Calculated properties

Experiment gives unstrained ZnS (4H, P63mc) a band gap of 3.85 eV. Calculations on 4H-zinc sulfide (biaxially strained by +0.8% in the (0001) plane) with GGA-PBE yield a calculated Eg of 1.99 eV.
In the lab, unstrained Se (trigonal, P3121) shows a highest zone-centre phonon of 233 cm⁻¹ (vibrational spectroscopy). Calculations on trigonal selenium (P3_121, no. 152) (+3% biaxial strain parallel to (0001), zero out-of-plane strain) with PBE+D3(BJ) (remark: without LO-TO splitting) yield a highest optical phonon frequency at Γ of 205 1/cm.